DFT results

With hybrid DFT (HSE06), we obtain for In2Al2Sb3As [P-4m2] a calculated direct band gap of 1.012 eV.

Calculations on CaYCuS3 [C2/m] with DFT (r2SCAN) yield an average volume per atom of 21.0 Å^3/atom.

With PET-OMAD-S+D3(BJ) (machine-learned potential), we obtain for w-BAs (pressurized to 12 GPa) an isotropic average of the lattice thermal conductivity tensor at room temperature of 568.3 W/(m·K), an in-plane (⊥ c) lattice thermal conductivity at room temperature of 582.9 W/(m·K), a c-axis lattice thermal conductivity at room temperature of 539.2 W/(m·K) and a lattice thermal conductivity (κ_xx + κ_yy + κ_zz)/3 at room temperature with one isotope per element of 600.6 W/(m·K). Measurements on BAs (zincblende, F-43m) find a thermal conductivity of 1000 W/(m K) (single crystal, grown by chemical vapor transport). Measurements on BAs (zincblende, F-43m) at ambient pressure find a thermal conductivity of 1160 W/(m K) (single crystal, 298 K, natural boron, highest of many spots, time-domain thermoreflectance) and a thermal conductivity of 1300 W/(m K) (single crystal, 298 K, nearly defect-free).

With DFT (PBEsol), we obtain for ordered Zr0.5Ti0.5O2 [No. 5] (biaxially strained by +1.5% in the (001) plane) (remark: without LO-TO splitting) a highest phonon wavenumber at q = 0 (without LO–TO splitting) of 636 1/cm. When unstrained Zr0.5Ti0.5O2 (alloy, Pbcn) is measured, the highest zone-centre phonon is 799 cm⁻¹ (Raman spectroscopy).

With DFT (r2SCAN), we obtain for φ-AgIn2 [I4/mcm] a room-temperature resistivity of 13.8 micro-ohm cm.

Calculations on SrCaIr4Ge4 [No. 65] with PET-OMat-S (machine-learned potential) yield an average volume per atom of 18.9 Å^3/atom.

With PET-OMat-S (machine-learned potential), we obtain for zinc-blende BeSe [No. 216] (biaxially strained by +0.8% in the (110) plane) an average volume per atom of 17.6 Å^3/atom.

With DFT (r2SCAN), we obtain for AgPt [No. 129] a density of 15.56 g cm⁻³, a mean nearest-neighbour distance of 2.795 angstrom, a unit-cell edge length a of 2.797 angstrom, a lattice parameter c of 8.266 angstrom and a mean Ag-site bond distance (CN = 12) of 2.860 angstrom.